Computed values

In2Ge2O7 in Fd-3m, biaxial ε∥ = +1%, (110) plane by r2SCAN meta-GGA => calculated bandgap energy 2.0 eV; vs expt.: unstrained In2Ge2O7 (C2/m): band gap = 4.43 eV
SnZnS2 in R3m, in the SnZnSe2 lattice by HSE06@PBE => calculated bandgap energy 1.6 eV
GaSb3SeTe5 in Pm by PET-OMat-S+D3(BJ) (machine-learned potential) => incompressibility 33 GPa
SnGeTe2 in P4/mmm by rSCAN => V/N 29 Å3/atom
CaHfMoO6 in P312 by HSE06@PBE => calculated minimum direct band gap 4.676 eV
SnSi4C3Ge2 in P3m1 by vdW-DF-cx => near-Fermi-level density of states (DOS, window half-width ≈ 0.2 eV) 0.215 states/eV per atom
GeIn2S2Te2 in I-4m2 by SevenNet-0 (machine-learned potential) => ΔHf -0.2 eV/atom
Na2Zn2O3 in P21/c, -3.6% biaxial strain in the (100) plane by DFT (PBEsol) => electron effective mass 0.24 m0
TaNb2CN2 in Immm by DFT (PBEsol) => maximum first-shell Ta–neighbour separation r_max 2.199 Å
beta-PbO2 by r2SCAN meta-GGA => softest optical mode frequency at q = 0 (negative if unstable) 43.87 cm⁻¹
BN in Fmm2 by PBE0@PBE => calculated bandgap energy 5.3 eV; vs expt.: BN (adamantine): band gap = 6.5 eV (300 K)
trigonal Se in P3221, +0.8% biaxial strain in the (0001) plane by r2SCAN+D3(BJ) => directionally averaged hole effective mass (harmonic mean) 0.379 m0, strain energy per atom -0.227 meV per atom, average in-plane normal stress (+ tensile, − compressive) 0.166 GPa; vs expt.: unstrained Se (trigonal, P3121): hole mass = 1.4 m_e (density-of-states)
Ba2ZrSnO6 in P4/mmm by PBE+U => calculated minimum direct band gap 3.476 eV; vs expt.: BaZr0.5Sn0.5O3 (alloy, Pm-3m): band gap = 4.2 eV (UV-vis diffuse reflectance at room temperature)
AgCuAl2 in R3m by DFT (PBEsol) => near-Fermi-level density of states (DOS, window half-width ≈ 0.2 eV) 0.285 states/eV per atom, average Fermi velocity 9.140 10⁵ m/s
ordered Hf0.5Zr0.5Br4 in P2 by PET-MAD-S 1.6+D3(BJ) (machine-learned potential) => VRH shear modulus G 7.86 GPa, Hill Young's modulus EH 19.49 GPa, VRH Poisson's ratio 0.240
L12 Au3Li by DFT (PBEsol) => ρ_calc 15.41 g cm⁻³, average nearest-neighbor distance ⟨dNN⟩ 2.835 Å, a 4.009 Å, average distance from the Li site to its 12 nearest neighbors 2.835 Å; vs expt.: a = 3.973 Å (diffraction)
ordered In0.25Al0.75N in P3m1, -3.6% uniaxial deformation along [0001], cell otherwise fixed by LAK => calculated minimum direct band gap 2.441 eV
RuPdIrSi6 in P3m1 by DFT (PBE) => near-Fermi-level density of states (DOS, window half-width ≈ 0.2 eV) 0.348 states/eV per atom
AlCu in R-3m, -1.2% [0001] uniaxial strain by PW91 => V/N 14 Å3/atom; vs expt.: unstrained AlCu (C2/m): volume = 14.03 Å³/atom (diffraction)
AuO2F6 in P-1, under 1.5 GPa pressure by r2SCAN+D3(BJ) => V/N 12 Å3/atom; vs expt.: AuO2F6 (P-1) at ambient pressure: volume = 13.06 Å³/atom (diffraction)
AgCu2Br3 in I-4m2 by PET-OMat-S (machine-learned potential) => softest optical mode frequency at q = 0 (negative if unstable) 27.19 cm⁻¹
PdAuSn8 in C222 by r2SCAN meta-GGA => near-Fermi-level density of states (DOS, window half-width ≈ 0.2 eV) 0.362 states/eV per atom
In7P4As3 in Cm by PET-OMAD-S (machine-learned potential) => V/N 27 Å3/atom
SrNi3O4 in R-3c by r2SCAN meta-GGA => net magnetization 0.0 μB per atom
ordered CdS0.5Se0.5 in P3m1, +1.5% uniaxial deformation along [0001], cell otherwise fixed by Stillinger-Weber (force field) (remark: without LO-TO splitting) => highest optical phonon frequency at Γ 359 cm⁻¹
H4MnO2Br2 in C2/m, +1% uniaxial strain along [010] by r2SCAN+rVV10 (remark: not the ground state) => net magnetization 0.6 μB per atom
ordered Ta0.625Nb0.375C in R3m, +1.5% [0001] uniaxial strain by DFT (PBE) => a 3.156 Å, unit-cell parameter c 63.01 Å, ρ_calc 11.73 g cm⁻³, average nearest-neighbor distance ⟨dNN⟩ 2.240 Å, minimum first-shell distance around Ta 2.231 Å, maximum first-shell Ta–neighbour separation r_max 2.250 Å
Zr4Al3C6 in P63/mmc, +1.5% [0001] uniaxial strain by AM05 => near-Fermi-level density of states (DOS, window half-width ≈ 0.4 eV) 0.100 states/eV per atom
Ge2CO2 in I-4m2 by PBE+D3(BJ) => V/N 12 Å3/atom
In5GaPAs5 in Cm by DFT (PBE) (remark: doubtful: it includes the strain energy of another functional's geometry) => ΔHf -0.2 eV/atom
Na2PtO2 in Immm, +1.5% [001] uniaxial strain by HSE06 hybrid DFT => calculated minimum direct band gap 3.306 eV
TiTaNb2Rh4 in Amm2 by PET-OMat-S (machine-learned potential) => V/N 16 Å3/atom